vacancy-ordered double perovskite Cs2SnCl6 (Fm-3m, cubic) was studied in PW91, where its volume equals 34 Å³/atom. In experiments on it, the volume is 30.97 Å³/atom (diffraction).
Within PBE, NiPdSi2 (P21/m, monoclinic) is found to have a mean distance from the Ni site to its 10 nearest neighbours of 2.554 Å.
Heusler VMn2Al was studied in PBE (remark: doubtful), where its net magnetic moment equals 0.5 μB/atom. As measured, VMn2Al (Fm-3m) has a saturation moment per atom of 0.5 μB (L2_1 Heusler).
CoCuAl (F-43m, cubic) was studied in PET-OMat-S (machine-learned potential), where its lowest optical phonon at the zone centre (negative if imaginary) equals 209.3 cm⁻¹.
La2NiO4 (Fmmm, orthorhombic) was studied in PBE (remark: doubtful: it includes the strain energy of another functional's geometry), where its formation energy equals -2.8 eV/atom.
Within PBEsol, ordered Zr0.5Ti0.5O2 (P21/c, monoclinic) is found to have a hole mass (harmonic mean over directions) of 2.711 m_e.
Within rev-vdW-DF2, ordered W0.5Mo0.5SeTe (P3m1, trigonal) is found to have a hole mass (harmonic mean over directions) of 1.146 m_e.
BiSbTe2 (P3m1, trigonal) was studied in LDA, where its formation energy equals -0.1 eV/atom.
KAgAlF5 (Pmmm, orthorhombic) (+3.38% shear deformation between [001] and [100]) was studied in rSCAN, where its computed smallest direct gap equals 3.818 eV.
CuPtSb (F-43m, cubic) was studied in HSE06, where its computed band gap equals 0.0 eV.
Rb3CuMnO4 (Cmcm, orthorhombic) was studied in PBE+U, where its volume equals 20 Å³/atom.
ordered CuIn0.5Ga0.5Se2 (I-42m, tetragonal) (+2.25% uniaxial deformation along [001]) was studied in PBE, where its energy relative to the unstrained cell equals 1.561 meV/atom and its uniaxial stress, positive in tension equals 0.974 GPa.
ordered In0.5Ga0.5As0.5Sb0.5 (P3m1, trigonal) was studied in PBEsol, where its lattice constant a equals 4.294 Å, its lattice constant c equals 7.151 Å, its density equals 5.545 g/cm³ and its mean distance to the nearest neighbour equals 2.610 Å.
Sn3Ge4Te7 (C2/m, monoclinic) ((010) biaxial strain, ε = -3%) was studied in PET-MAD-S 1.6 (machine-learned potential), where its energy relative to the unstrained cell equals 14.98 meV/atom and its mean in-plane stress, positive in tension equals -2.900 GPa.
Within PBEsol, HfTi2NiSi4 (Pm, monoclinic) (at a pressure of 20 GPa) is found to have a volume of 13 Å³/atom.
Cu2FeSnS4 (Fmm2, orthorhombic) was studied in PBEsol, where its volume equals 19 Å³/atom. In experiments on Cu2FeSnS4 (P-42m), the volume is 19.84 Å³/atom (diffraction).